Simulation summary

formula & space group & case & method & volume [Å³/atom] & expt. \\
\hline
Cs2SrSnGeS4 & Cm & - & PBEsol & 30 & - \\
C5H11NO5 & Cc & at a pressure of 6 GPa & CHGNet 0.3.0+D3(BJ) (machine-learned potential) & 7 & C5H11NO5 (Cc) at ambient pressure: volume = 8.36 Å³/atom (122 K, diffraction) \\
InGa2Se4 & P-42m & +2.4% biaxial strain in the (100) plane & BEEF-vdW & 30 & - \\
ordered Hf0.5Zr0.5In3 & P4/mmm & - & r2SCAN & 22 & - \\